First-principles data

With r2SCAN, we obtain for hcp strontium (P63/mmc) an average volume per atom of 57.0 Å³/atom. When Sr (Fm-3m) is measured, the volume is 56.32 Å³/atom (diffraction).
Calculations on Li substituting for Mg in Mg (Fm-3m) (1 in 27) with PET-OMAD-S (machine-learned potential) yield a substitution energy of -0.12 eV.
Calculations on an In-for-Pd substitution in SrPd2As2 (P4/mmm) (25% In) with r2SCAN yield a lattice parameter c of 6.178 Å, an average distance from the impurity site to the 4 nearest atoms of 2.741 Å and a relative change in volume per atom of 6.565 %.
Calculations on the (010) surface of cotunnite-type CaH2 (Pnma) (5.3 Å film) with PBEsol yield an ionisation energy of 4.31 eV.
Calculations on Ga2AlBP4 (Pm) with PET-MAD-S 1.6 (machine-learned potential) yield an E_f of -0.40 eV atom⁻¹.
With SCC-DFTB (tight binding), we obtain for the β-tin elemental silicon(110) surface (10.2 Å film) (remark: doubtful: the k-mesh, or the interpolation on it, may be too coarse) a mean density of states in a window of roughly ±0.2 eV centred on EF of 0.434 states/eV per atom.
With r2SCAN, we obtain for the beta-antimony(III,V) oxide(001) surface (14.3 Å film) a mean distance to the closest neighbouring atom of 1.998 Å, a slab thickness between the outermost nuclei of 13.59 Å and a minimum distance between any two atoms of 1.946 Å.
With PBEsol, we obtain for the Cu4Al(10-11) surface (R-3m) (9.0 Å film) a mean density of states in a window of roughly ±0.2 eV centred on EF of 0.346 states/eV per atom.
Calculations on a film with its surfaces parallel to the (101) planes of Al2Cu (about 8 Å thick) with PBE yield a work function φ of 4.44 eV.
With LDA, we obtain for Bi3SbSe3Te3 (Cm) (remark: doubtful: it includes the strain energy of another functional's geometry) a mixing enthalpy with respect to C2/m Sb4Se3Te3 and C2/m Bi4Se3Te3 of -1.119 meV per atom.
Calculations on Co4Pt2Ni (C2/m) with optB88-vdW yield a mean density of states in a window of roughly ±0.2 eV centred on EF of 1.200 states/eV per atom, an electron spin polarization in an energy window around EF of -62.52 % and a largest local magnetic moment (spin contribution) of 1.705 μ_B.
With WC, we obtain for a neutral As antisite on the Se site (site 3 of 3) in Ni4As3Se5 (R3) (24-atom cell) a mean density of states in a window of roughly ±0.4 eV centred on EF of 0.503 states/eV per atom.
Calculations on N substituting for O in stishovite (SiO2) (P42/mnm) (under +1% of biaxial strain in the (001) plane, 6.25% N) with PBEsol yield a total spin magnetic moment of the cell of 1 μ_B and a largest local magnetic moment (spin contribution) of 0.528 μ_B.
With LDA, we obtain for a Cd-for-Bi substitution in BiTaN2S (P-6m2) (1 in 6) a mean density of states in a window of roughly ±0.4 eV centred on EF of 0.233 states/eV per atom.
Calculations on TiTaC2 (R-3m) with r2SCAN+SOC (remark: doubtful: it includes the strain energy of another functional's geometry) yield an E_f of -0.92 eV atom⁻¹.
Calculations on the WMo6(001) surface (C2/m) (10.4 Å film) with RPBE (remark: doubtful: it includes the strain energy of another functional's geometry) yield a surface energy per unit area of 3.08 J/m².
Calculations on ScGaInAlO6 (Cm) with MACE-MPA-0 (machine-learned potential) yield an average volume per atom of 12.2 Å³/atom.
Calculations on PdIn4 (Ccce) with PBE yield an E_f of -0.20 eV atom⁻¹.
With PBEsol, we obtain for CdSnSb2 (P3m1) a mean density of states in a window of roughly ±0.2 eV centred on EF of 0.275 states/eV per atom.
Calculations on a S-for-N substitution (site 5 of 8) in GeSi2N4 (Pm) (6.25% S) with PBEsol yield an a-axis length of 7.839 Å, a b lattice parameter of 3.025 Å, a lattice parameter c of 7.965 Å, an average distance from the impurity site to the 3 nearest atoms of 2.191 Å and a relative change in volume per atom of 4.878 %.
With rVV10, we obtain for an I-for-Te substitution in PbSnSe2Te (R3m) (1 in 7) an a-axis length of 4.231 Å, a lattice parameter c of 29.60 Å, an average distance from the impurity site to the 3 nearest atoms of 3.343 Å and a relative change in volume per atom of 0.949 %.
Calculations on Ga3Al3AsSb5 (Cm) with LDA yield an E_f of -0.15 eV atom⁻¹.
With WC, we obtain for a (010)-oriented surface of FeAs2 (iron diarsenide) (Pnnm) (18.0 Å film) a work function φ of 4.99 eV.
With PET-OMat-S (machine-learned potential), we obtain for AgSn2 (Fm-3m) an E_f of 0.03 eV atom⁻¹.
Calculations on a sheet of AlCl3 (C2/m) (3 layers) with PBE+D3(BJ) yield a mean distance to the closest neighbouring atom of 2.330 Å, an out-of-plane distance between the outermost atoms of 14.42 Å and an average interlayer spacing of 5.877 Å.
With PBE+D3, we obtain for the 2H-carborundum(10-10) surface (8.0 Å film, hydrogen-capped) a computed band gap Eg of 2.99 eV. In the lab, bulk SiC (2H, P63mc) shows a band gap of 3.33 eV.
Calculations on a neutral Ti vacancy in HfTiSe4 (P-3m1) (24-atom cell, from the pure elements) with rev-vdW-DF2 (remark: doubtful: it includes the strain energy of another functional's geometry) yield an E_form of 5.56 eV.
With revTPSS, we obtain for the trigonal tellurium(0001) surface (10.0 Å film) (remark: doubtful) a work function φ of 4.48 eV. Measurements on Te (P3121) find a work function of 4.8 eV (photoelectric).
With optB88-vdW, we obtain for an In-for-Al substitution in MgAl (R-3m) (1 in 16) a mean density of states in a window of roughly ±0.4 eV centred on EF of 0.424 states/eV per atom.
Calculations on HfSeTe (P-6m2) with r2SCAN+rVV10 yield a mean density of states in a window of roughly ±0.4 eV centred on EF of 0.305 states/eV per atom.
Calculations on the Pb4SnSeTe4(100) surface (Imm2) (9.1 Å film) with HSE06 yield a computed direct gap Eg,dir of 1.233 eV.
Calculations on Mg4Ge4SN7 (P1) (close pair) with optB86b-vdW (remark: doubtful: it includes the strain energy of another functional's geometry) yield a pair binding energy (negative = bound) of -1.268 eV.